Computed values

[r2SCAN+rVV10] InZn2PS2 [Imm2]: crystallographic density Dx = 4.40 g/cm³, energy above the lowest-energy combination of other phases = 52 meV/atom, energy of cohesion = 3.33 eV/atom
[HSE06] strontium stannate [Cmcm]: calculated VBM–CBM gap = 4.20 eV; vs observed: SrSnO3 (perovskite, Pnma): optical gap = 4.06 eV
[r2SCAN] Sc2MgO4 [Fd-3m]: lattice contribution to the thermal conductivity along a at 300 K (Boltzmann transport, r2SCAN functional) = 23.13 W m-1 K-1, lattice thermal conductivity along the b axis at 300 K (BTE, r2SCAN) = 23.13 W m-1 K-1, κL,c(300 K) from DFT (r2SCAN) + phonon BTE = 23.13 W m-1 K-1, thermal-conductivity-weighted median phonon mean free path at 300 K from r2SCAN BTE calculations = 113.8 nm, isotopically pure average lattice thermal conductivity at 300 K (r2SCAN, BTE) = 23.30 W m-1 K-1, proportion of heat-carrying phonon scattering due to four-phonon interactions in an r2SCAN BTE calculation at 300 K = 3.3 %
[r2SCAN] TiZr3Ba4O12 [P4/mmm]: crystallographic density Dx = 6.14 g/cm³, energy above the lowest-energy combination of other phases = 12 meV/atom, energy of cohesion = 6.74 eV/atom
[r2SCAN] P2O5 [C2/c]: cell volume per atom = 10.3 Å3/atom; vs observed: P2O5 (Pnma): volume = 11.69 Å³/atom (diffraction)
[r2SCAN+rVV10] InBa11Sb2As7 [Iba2]: thermal-conductivity-weighted median phonon mean free path at 300 K from r2SCAN BTE calculations = 24.0 nm, proportion of heat-carrying phonon scattering due to four-phonon interactions in an r2SCAN BTE calculation at 300 K = 12.0 %
[r2SCAN+rVV10] Bi4Rb4O11F [P4/mmm]: magnetic moment = 0.00 μB per atom
[an optimally tuned hybrid with spin-orbit coupling] Ag2ZnSiS4 [Pc]: calculated VBM–CBM gap = 3.53 eV; vs observed: band gap = 3.28 eV (monoclinic, direct)